1. tetragonal SrAg2Si2 [I4/mmm], (100) facet, t_film = 8.8 Å: PBE avg. NN distance r_NN 2.623 Å, film thickness measured between the outermost atomic centers 6.748 Å, minimum interatomic distance 2.302 Å
2. monoclinic ZrSnS4 [C2/m], two-dimensional (2D) nanosheet, 2-layer stack: PBE+D3(BJ) cleavage energy E_cl 0.36 J/m^2
3. B20 MnSi, neutral Si on the Mn site, 32-site supercell: PBEsol mean radial shift ⟨Δr⟩ of the defect's first neighbours (negative if inward) 0.032 Å, maximum host-atom displacement 0.159 Å
4. hexagonal Li2AuP [P6_3/mmc], (0001) facet, t_film = 11.7 Å: PBEsol vacuum work function 1.96 eV
5. Li2AgPb [F-43m], (110) surface, 9.4 Å film: PBEsol surface energy γ 0.71 J/m^2
6. Na2NbSbO6 [R3]: PBE ΔE_f -2.06 eV/atom
7. CuAlNCl [P3m1], (11-20) surface, 9.7 Å film: PBE surface energy γ 0.73 J/m^2
8. trigonal Cd3Hg3S2Se4 [P3m1], substitutional P impurity at the Se site (site 2 of 4), substituted fraction x = 1/12: r2SCAN lattice parameter a 4.280 Å, cell length c 21.07 Å, mean dopant-site bond length (CN = 4) 2.477 Å, atomic volume change ΔΩ/Ω_0 -0.943 %
9. H2NiO2 [P-3m1], sheet, 2 layers: rev-vdW-DF2 electron effective mass 0.76 m_0
10. cubic Ni [Fm-3m], (001) facet, t_film = 6.9 Å: PBEsol electronic DOS in a window of about ±0.2 eV centered on the Fermi energy 1.785 states/eV per atom, near-E_F spin polarization -80.81 %, largest local spin magnetic moment μ_spin 0.700 μB
11. orthorhombic BaSbBr [Fdd2], (010) facet, t_film = 10.2 Å: PBEsol electron affinity 3.16 eV
12. cubic Mn12Si3Ge [Pm-3m]: r2SCAN net spin moment 1.78 μB/atom
13. orthorhombic Hg2ZnTe3 [Imm2], (010) facet, t_film = 6.7 Å: PBEsol E_vac − E_VBM 4.98 eV
14. tetragonal SrTiO3 [I4/mcm], (100) surface, 8.2 Å film: PBEsol E_vac − E_VBM 6.21 eV; vs experiment: SrTiO3 (cubic perovskite, Pm-3m): ionisation energy = 7.5 eV ((001) face, photoelectron spectroscopy)
15. hexagonal HfSi [P6_3/mmc]: PET-OMAD-S (machine-learned potential) ΔE_f -0.49 eV/atom; vs experiment: HfSi (Pnma): formation enthalpy = -34 kcal/mol, or -0.737 eV/atom (298 K, listed as formation energy)
16. ZrHfS2Se2 [P-3m1], neutral S-on-Se antisite, 24-atom cell, from the pure elements: r2SCAN (remark: doubtful: it includes the strain energy of another functional's geometry) formation energy E_f -0.48 eV
17. orthorhombic Li2AlGaO4 [C222_1]: PBE hole effective mass (harmonic mean over directions) 2.774 m_0, LiAlO2–LiGaO2 mixing energy (P41212 endmembers as reference) 3.615 meV/atom
18. rhombohedral SnSiGe2 [R3m]: PBE electronic DOS in a window of about ±0.4 eV centered on the Fermi energy 0.087 states/eV per atom
19. monoclinic PdNi3Si4 [Pm]: PBEsol (remark: doubtful: it includes the strain energy of another functional's geometry) ΔE_f -0.56 eV/atom
20. monoclinic Hf2TiSnS8 [Cm], two-dimensional (2D) nanosheet, 1-layer: LDA electron effective mass 0.33 m_0
21. D03 Fe3Ni, substitutional Mn impurity at the Ni site, substituted fraction x = 1/8: PBEsol electronic DOS in a window of about ±0.4 eV centered on the Fermi energy 1.087 states/eV per atom, near-E_F spin polarization -34.46 %, largest local spin magnetic moment μ_spin 2.684 μB
22. tetragonal Pd8In2Se [P4/mmm], substitutional Sn impurity at the In site, Sn doping level: 12.5%: LDA electronic DOS in a window of about ±0.4 eV centered on the Fermi energy 0.357 states/eV per atom
23. monoclinic HfZrO4 [P2_1/m], (010) facet, t_film = 7.1 Å: PBE0@PBE electron affinity 1.27 eV
24. β-SrSi2 [I4_1/amd], (110) facet, t_film = 4.7 Å: PBEsol+D3(BJ) (remark: doubtful: it includes the strain energy of another functional's geometry) surface energy γ 1.03 J/m^2